First-principles data

- ErRbTe2 [R-3m, No. 166]: PBEsol+SOC calculated bandgap 0.00 eV
- Al2GaInN4 [I-4, No. 82], +3% biaxial strain in the (001) plane: DFT (r2SCAN) calculated bandgap 2.32 eV
- BaSe3 [Aea2, No. 41]: DFT-PBEsol calculated bandgap 0.37 eV [experiment: BaSe3 (P-421m): band gap 1.6 eV (powder, optical absorption edge)]
- VTaCSi [P-3m1, No. 164]: rVV10 calculated bandgap 0.00 eV
- InZnBa4 [P4/mmm, No. 123], on the lattice of Sr4ZnIn: hybrid DFT (HSE06) calculated bandgap 0.00 eV
- In3AuNi4 [P4/mmm, No. 123]: hybrid DFT (HSE06) calculated bandgap 0.00 eV
- CsYHgF6 [P312], -1% uniaxial strain along [0001]: HSE12+SOC calculated bandgap 5.90 eV
- YBiO2S [P3m1]: TASK calculated bandgap 3.51 eV